formula & space group & system & functional & result & observed \\
\hline
Ge-I & - & - & PET-OMat-S (machine-learned potential) & V/N 24 A^3/atom & volume 22.63 Å³/atom (298 K, diffraction) \\
ordered Hf$_{0.25}$Zr$_{0.5}$Ti$_{0.25}$O$_{2}$ & I$\bar{4}$ & neutral Ti$_{\mathrm{Zr}}$ center (8-fold site), 24 atoms per supercell, pure elements as reference & DFT-PBEsol & defect formation energy 2.3 eV & - \\